Computed values

| formula | space group | expt. | method | volume [A^3/atom] |
|---|---|---|---|---|
| CrS2 | I-42d | - | LDA | 19.1 |
| Zn₄Mg₃LiCa₂Ba₂ | #6 | - | PBE | 26.4 |
| ordered Sn₀.₅Ge₀.₅Se₀.₅Te₀.₅ | #6 | - | LDA | 25.6 |
| Ge₃C | #156 | - | PET-OMat-S (machine-learned potential) | 17.6 |
| TiCu6Ni | Pmm2 | - | PBEsol | 11.8 |
| spinel SnZn₂O₄ | - | - | PBE | 12.1 |
| Na3AlP2 | Ibam | volume = 22.63 Å³/atom (diffraction) | MACE-MPA-0 (machine-learned potential) | 22.5 |
| Al3Ga3As4P2 | Cm | - | GFN1-xTB (tight binding) | 22.4 |